{"compound": "tetragonal NbAu", "space_group": "P4/mmm, No. 123", "method": "LDA", "lowest zone-center optical phonon frequency (negative if imaginary) [cm^-1]": 135.4}
{"compound": "triclinic C4H8N2O2Se", "space_group": "P-1, No. 2", "method": "HISS", "calculated bandgap energy [eV]": 3.74}
{"compound": "tetragonal BeCu2SnTe4", "space_group": "I-4, No. 82", "method": "HLE16", "calculated smallest valence-to-conduction band gap at the same k-point [eV]": 0.603}
{"compound": "γ-Ti3O5", "space_group": "C2/c", "method": "r2SCAN", "lattice constant a [Å]": 10.10, "b-axis length [Å]": 5.041, "c-axis length [Å]": 7.211, "theoretical density [g/cm3]": 4.368, "nearest-neighbor distance averaged over all atoms [Å]": 1.946, "conventional-cell β [°]": 112.2, "expt.": "a = 10.115, b = 5.074, c = 7.182 Å (on the paper's own axes), density 4.35 g/cm³ (γ, monoclinic, X-ray density)"}
{"compound": "triclinic La4ScGa3O12", "space_group": "P-1, No. 2", "method": "PBEsol", "Debye characteristic temperature from elastic data [K]": 497.1}
{"compound": "cubic Sr2HgSn", "space_group": "Pm-3m, No. 221", "method": "LDA", "remark": "doubtful: it includes the strain energy of another functional's geometry", "ΔHf [eV atom⁻¹]": -0.65}
{"compound": "CrSi2-type WAl2", "system": "at 4 GPa", "method": "r2SCAN", "lattice constant a [Å]": 4.792, "c-axis length [Å]": 6.714, "theoretical density [g/cm3]": 8.871, "nearest-neighbor distance averaged over all atoms [Å]": 2.628, "minimum first-shell distance around Al [Å]": 2.628, "longest Al bond length in the first coordination shell [Å]": 2.791, "expt.": "WAl2 (P6422) at ambient pressure: a = 4.742, c = 6.606 Å (X-ray diffraction)"}
{"compound": "rhombohedral GaIn3AlN5", "space_group": "R3m, No. 160", "method": "HISS", "electron effective mass m* [m_0]": 0.18}
{"compound": "Pu4BiSb3", "space_group": "Pm-3m", "method": "PBEsol+SOC", "DOS within ~0.2 eV of EF [states/eV per atom]": 3.704, "highest spin moment of any atom [μB]": 4.637, "maximum on-site orbital magnetic moment (absolute value) [μB]": 2.944}
{"compound": "BaTiSe3", "space_group": "P3m1", "system": "+4.5% shear strain between [0001] and [11-20]", "method": "optB88-vdW", "strain energy [meV atom⁻¹]": 4.914, "shearing stress [GPa]": 1.266}
{"compound": "trigonal Fe2Rh3Ge", "space_group": "P-3m1, No. 164", "method": "PBEsol", "cell volume per atom [Å³/atom]": 13.2}
{"compound": "tetragonal Mn4FeIr3", "space_group": "I4/mmm, No. 139", "method": "rev-vdW-DF2", "DOS within ~0.2 eV of EF [states/eV per atom]": 0.806, "spin polarization near the Fermi level [%]": 71.44, "highest spin moment of any atom [μB]": 2.913}
{"compound": "tetragonal Al2Zr2TeSe", "space_group": "P4mm, No. 99", "system": "ε_biax = +2% in the (110) plane", "method": "r2SCAN", "cell volume per atom [Å³/atom]": 22.2}
{"compound": "trigonal RbAlSe2O8", "space_group": "P-3m1, No. 164", "system": "at 16 GPa", "method": "HSE06", "calculated bandgap energy [eV]": 5.67}
{"compound": "cubic TiRh7", "space_group": "Fm-3m, No. 225", "system": "ε_biax = -1% in the (110) plane", "method": "r2SCAN+SOC", "strain energy [meV atom⁻¹]": 5.054, "half-trace of the in-plane stress tensor (compression negative) [GPa]": -5.910}
{"compound": "tetragonal CdZnS2", "space_group": "P-4m2, No. 115", "system": "+1.6% (110) biaxial strain, out-of-plane dimension fixed", "method": "PBEsol", "nearest-neighbor distance averaged over all atoms [Å]": 2.429, "minimum first-shell distance around Cd [Å]": 2.532, "longest Cd bond length in the first coordination shell [Å]": 2.537}
{"compound": "TaMoCr2C2", "space_group": "Pm", "method": "HSE06", "remark": "without LO-TO splitting", "highest-frequency Γ mode without LO–TO splitting [cm^-1]": 774}
{"compound": "hexagonal Hf2InP", "space_group": "P63/mmc, No. 194", "method": "mBEEF", "ΔHf [eV atom⁻¹]": -0.81}
{"compound": "cubic MoCr4In", "space_group": "F-43m, No. 216", "system": "with the lattice vectors of MoCr4Al", "method": "r2SCAN", "nearest-neighbor distance averaged over all atoms [Å]": 2.509, "mean bond length between the In site and its 16 nearest neighbours [Å]": 2.819}
{"compound": "hexagonal MnB2", "space_group": "P6/mmm, No. 191", "system": "with the lattice vectors of NbB2", "method": "r2SCAN", "polycrystalline longitudinal elastic wave velocity vl [km s⁻¹]": 5.827, "polycrystalline transverse sound velocity [km s⁻¹]": 3.896, "Debye characteristic temperature from elastic data [K]": 604.3, "expt.": "unstrained MnB2 (P6/mmm): Debye temperature 630 K (calorimetric, low temperature, acoustic modes only convention, low-temperature heat capacity)"}
{"compound": "Ti5Nb", "space_group": "Amm2", "system": "-3% uniaxial strain along [001], other dimensions held", "method": "PBEsol", "DOS within ~0.2 eV of EF [states/eV per atom]": 1.422, "strain energy [meV atom⁻¹]": 9.639, "uniaxial tensile stress (negative in compression) [GPa]": -5.297}
{"compound": "tetragonal MnPtZn2", "space_group": "I4/mmm, No. 139", "system": "at 3 GPa", "method": "r2SCAN", "C12 [GPa]": 115.8, "C13 [GPa]": 141.0, "C33 [GPa]": 177.6, "C44 [GPa]": 103.9, "highest spin moment of any atom [μB]": 3.884, "isotropic Poisson ratio (VRH)": 0.323}
{"compound": "MoTe2F", "space_group": "R-3m", "method": "r2SCAN", "remark": "doubtful: a missing or small moment may come from starting with too little spin, or none", "ΔHf [eV atom⁻¹]": -0.41}
{"compound": "trigonal Ga2BNAs2", "space_group": "P3m1, No. 156", "method": "PET-OMat-S (machine-learned potential)", "ΔHf [eV atom⁻¹]": -0.03}
{"compound": "cubic KCl2", "space_group": "Fm-3m, No. 225", "method": "vdW-DF3-opt2", "DOS within ~0.2 eV of EF [states/eV per atom]": 2.381, "mean Fermi velocity ⟨vF⟩ [10⁵ m/s]": 1.765}
{"compound": "rhombohedral Ga7AlN2Sb6", "space_group": "R3m, No. 160", "method": "PBEsol", "DOS within ~0.4 eV of EF [states/eV per atom]": 0.143}
{"compound": "TaTiVZrS8", "space_group": "P2/m", "method": "HSE06+D3(BJ)", "magnetic moment [Bohr magnetons per atom]": 0.17}
{"compound": "monoclinic Cr2TiNbN4", "space_group": "Cm, No. 8", "method": "r2SCAN", "calculated bandgap energy [eV]": 0.00}
{"compound": "cubic Y2V2O7", "space_group": "Fd-3m, No. 227", "system": "at 4.5 GPa", "method": "HSE06", "magnetic moment [Bohr magnetons per atom]": 0.18}
{"compound": "rhombohedral LaGaO3", "space_group": "R-3c, No. 167", "system": "at 1.5 GPa", "method": "r2SCAN", "cell volume per atom [Å³/atom]": 11.7, "expt.": "LaGaO3 (R-3c) at ambient pressure: volume 11.91 Å³/atom (diffraction)"}
{"compound": "monoclinic Sc2In2N3F3", "space_group": "C2, No. 5", "method": "r2SCAN", "theoretical density [g/cm3]": 5.104, "nearest-neighbor distance averaged over all atoms [Å]": 2.090, "lattice constant a [Å]": 10.61, "b-axis length [Å]": 5.185, "c-axis length [Å]": 5.843, "conventional-cell β [°]": 122.1}
{"compound": "monoclinic ScHfTi2N4", "space_group": "P2/m, No. 10", "method": "r2SCAN", "DOS within ~0.2 eV of EF [states/eV per atom]": 0.370}